Computed values

We ran optPBE-vdW on KLiS [P6̄m2] and found that its cell volume per atom is 23.3 Å^3/atom.
We ran HISS on CaZr₂Pd₂ [I4/mmm] and found that its cell volume per atom is 23.3 Å^3/atom.
We ran SevenNet-0 (machine-learned potential) on Lu₃Cu₂AgO₆ [C2/m] and found that its cell volume per atom is 15.0 Å^3/atom.
When InGa₂AsSb₂ [P3m1] (biaxial ε∥ = -2.4%, (0001) plane) is calculated with r2SCAN meta-GGA, the cell volume per atom is 27.9 Å^3/atom.
As measured, AlAs (F-43m) has a volume of 22.67 Å³/atom (diffraction). We ran DFT (PBEsol) on zinc-blende AlAs [F-43m] and found that its cell volume per atom is 22.8 Å^3/atom.
We ran r2SCAN meta-GGA on HfNbMo2 [Pm] and found that its cell volume per atom is 17.4 Å^3/atom.
When Sr2Ru4Ge2AsP [Amm2] is calculated with r2SCAN meta-GGA, the cell volume per atom is 18.9 Å^3/atom.
We ran r²SCAN+D3(BJ)-ATM+SOC on MgCd₃Hg₂Se₆ [P3m1] and found that its cell volume per atom is 28.2 Å^3/atom.